Calculated properties

* Pd2In (space group C2/m): BEEF-vdW density of states within about 0.2 eV of the Fermi level 0.317 states/eV per atom
* tetragonal La<sub>2</sub>Fe<sub>2</sub>O<sub>3</sub>S<sub>2</sub> (space group No. 139), [110] axis strained uniaxially by -2.4%: DFT (PBEsol) density of states within about 0.2 eV of the Fermi level 0.550 states/eV per atom, spin polarisation near the Fermi level -29.26 %, largest spin moment on one atom 2.903 μB, energy relative to the unstrained cell 4.862 meV/atom, uniaxial stress, positive in tension -3.780 GPa; vs experimental value: unstrained La2Fe2O3S2 (anti-Sr2MnO2Mn2Sb2 type, tetragonal, I4/mmm): ordered moment = 3.3 μB (for Fe, 1.8 K, neutron powder diffraction)